| Formula | Space group | Functional | est. first 4f-to-5d transition energy of Ce(III) in absorption [eV] |
|---|---|---|---|
| tetragonal lithium lutetium oxide (LiLuO2) | #141 | PBEsol ΔSCF, scaled to measurement | 3.21 |